1. xenotime-type lutetium orthophosphate: r2SCAN meta-GGA calculated band gap 6.87 eV; vs measured: optical gap 8.6 eV (host exciton creation energy)
2. Al3SbSe4 (C2/m): DD-r2SCANH with spin-orbit coupling calculated band gap 2.34 eV